First-principles data

CoMnGe (Pnma) by LDA → DOS within ~0.4 eV of E_F 0.564 states/eV per atom, degree of spin polarisation around E_F -28.07 %, highest spin moment of any atom 3.486 Bohr magnetons; vs measured: ordered moment = 3.54 μB (for Mn, 1.2 K, neutron powder diffraction)
Al₂NiO₄ (I4₁/amd), B on the Ni site (BNi), 1 in every 4 substituted by PBEsol → DOS within ~0.4 eV of E_F 0.323 states/eV per atom, degree of spin polarisation around E_F -99.95 %, total spin magnetic moment of the cell 5 Bohr magnetons, highest spin moment of any atom 1.423 Bohr magnetons
TiRh5As (P4/mmm), Pd substituting for Rh (11-fold site), 1 in 20 by r²SCAN+SOC (remark: doubtful: the average over energy may be far from the value at the Fermi level itself, and can even change the other way) → DOS within ~0.4 eV of E_F 0.728 states/eV per atom
Ni₃Co₃IrMo (P-4m2), Fe on the Ni site (FeNi) (next to 4 Co, 4 Ir and 4 Ni), 1 in every 12 substituted by PBEsol → DOS within ~0.4 eV of E_F 1.301 states/eV per atom, degree of spin polarisation around E_F -14.37 %, total spin magnetic moment of the cell 16.04 Bohr magnetons, highest spin moment of any atom 2.202 Bohr magnetons
Y3TaPt12 (P4/mmm), neutral Y vacancy (site 1 of 2), 32-atom cell by vdW-DF3-opt2 → DOS within ~0.4 eV of E_F 0.613 states/eV per atom
Pt₂CoHf (P4/mmm) by PBEsol → DOS within ~0.4 eV of E_F 0.607 states/eV per atom, degree of spin polarisation around E_F -50.92 %, Hill-averaged shear modulus G_H 130.2 GPa, E_Hill 331.6 GPa, second-order elastic constant C11 366.5 GPa, second-order elastic constant C12 181.7 GPa
Sc₄SiAsS₂ (P2/m), Zn on the Si site (ZnSi), 1 in every 4 substituted by PBEsol → DOS within ~0.4 eV of E_F 0.359 states/eV per atom
Al₄Y₃Ge₂ (P31m), Sb on the Ge site (SbGe), 1 in every 6 substituted by r2SCAN → DOS within ~0.4 eV of E_F 0.393 states/eV per atom